With PET-MAD-S 1.6+D3(BJ) (machine-learned potential), we obtain for KLi$_2$VSe$_4$ (I$\bar{4}$2m) an arithmetic mean of the Voigt and Reuss shear moduli of 11.66 GPa, a VRH-averaged elastic modulus E of 30.65 GPa, a second-order elastic constant C$_{11}$ of 53.16 GPa, a second-order elastic constant C$_{12}$ of 24.52 GPa, a second-order elastic constant C$_{13}$ of 18.00 GPa and a second-order elastic constant C$_{33}$ of 31.84 GPa.
Calculations on BaSr3Ni4Si4 (I4mm) (at 3 GPa) with PET-MAD-S 1.6 (machine-learned potential) (remark: without LO-TO splitting) yield a highest phonon wavenumber at q = 0 (without LO–TO splitting) of 331 cm⁻¹.
With DFT (r2SCAN), we obtain for ZrAl$_2$Ga (I4/mmm) (with the lattice vectors of ZrAl$_2$Si) a ⟨d$_{NN}$⟩ of 2.715 Å and an average of the 12 shortest interatomic distances from the Ga site of 2.881 Å.
Calculations on Na$_2$AgAs (Cmcm) (with the lattice vectors of Na$_2$AgSb) with DFT (r2SCAN) yield a ⟨d$_{NN}$⟩ of 2.856 Å and an average of the 2 shortest interatomic distances from the As site of 2.578 Å.
With GFN1-xTB (tight binding), we obtain for Sn$_6$SiGe$_5$ (Cm) a polycrystalline longitudinal sound velocity of 4.269 km/s, a polycrystalline transverse sound velocity of 2.100 km/s and a Debye temperature from elastic wave velocities of 231.3 K.
Calculations on SnHfSi$_2$O$_7$ (C2) with DFT (PBEsol) (remark: doubtful: two programs disagree under PBEsol) yield a static relative permittivity of 24.8.
Calculations on AlVCl6 (R-3) with DFT (r2SCAN) yield a volume of 20.9 Å^3/atom.
With DFT (r2SCAN), we obtain for Rh2O3(II)-type Al$_2$O$_3$ (remark: without LO-TO splitting) a highest phonon wavenumber at q = 0 (without LO–TO splitting) of 814 cm⁻¹. As measured, Al2O3 (corundum, R-3c) has a highest zone-centre phonon of 751 cm⁻¹ (ceramic, Raman backscattering).